r²SCAN run on CsVNF3 [R3m] finished: theoretical density = 1.34 g/cm³, decomposition energy ΔEd (compound minus competing phases) = 360 meV per atom, cohesive energy = 4.46 eV atom⁻¹
r²SCAN+rVV10 run on Y4C4I3 [C2/m] finished: V/N = 22.7 Å^3/atom
HSE run on lead hafnium oxide (PbHfO3) [I4cm] finished: calculated band-gap energy = 3.74 eV; vs lab value: PbHfO3 (perovskite, Pbam): band gap 3.4 eV (optical measurement)
r²SCAN run on Rb2TlLuF6 [Fm-3m] finished: high-frequency dielectric constant ε∞ = 2.29, lowest zone-centre optical mode frequency = -96 cm^-1, maximum zone-center phonon frequency with LO-TO splitting = 516 cm^-1